Al3 Au1 La3 Si2 [P-62m] / PET-OMat-S (machine-learned potential) / volume per atom 22.7 Å^3/atom
GeSi2 [I41/amd], +2% uniaxial strain along [100] / r²SCAN / volume per atom 21.1 Å^3/atom
Al4 Hf1 Pt5 [P4/mmm] / r2SCAN+SOC / volume per atom 15.1 Å^3/atom
BaMg2S3 [Immm] / HSE06 / volume per atom 23.0 Å^3/atom
Ag7 Cu1 [Fmmm] / EAM (force field) / volume per atom 16.6 Å^3/atom
Ba1 O8 P2 Zr1 [P-3m1] / PBEsol / volume per atom 14.9 Å^3/atom
Ce1 O4 Sn1 [P4/mmm], -1.5% biaxial strain in the (001) plane / r²SCAN / volume per atom 12.0 Å^3/atom
BaPt2Cd [R-3m] / r²SCAN / volume per atom 25.9 Å^3/atom
As1 Nb1 P1 Ta1 [Pmm2], -3% biaxial strain in the (001) plane / r2SCAN-L / volume per atom 16.3 Å^3/atom
Al2 Ba1 Si1 Sn1 [P3m1] / PBEsol / volume per atom 26.3 Å^3/atom
Pt2 Rh1 Zn4 [I4/mmm] / r²SCAN / volume per atom 15.2 Å^3/atom
ordered Mg0.25Cd0.75S [P-4m2] / r²SCAN / volume per atom 24.7 Å^3/atom
PdSe2 [P21/c] / rVV10 / volume per atom 22.7 Å^3/atom [measured: PdSe2 (Pbca): volume = 21.20 Å³/atom (diffraction)]
Cd1 F6 Si1 [R-3], -2% biaxial strain in the (10-10) plane / r²SCAN / volume per atom 12.0 Å^3/atom
ordered Hf0.5Zr1.5Ag [P4mm] / r²SCAN / volume per atom 21.1 Å^3/atom
Ge2 Lu2 Nb1 Ti1 [P-4m2] / PBEsol / volume per atom 19.4 Å^3/atom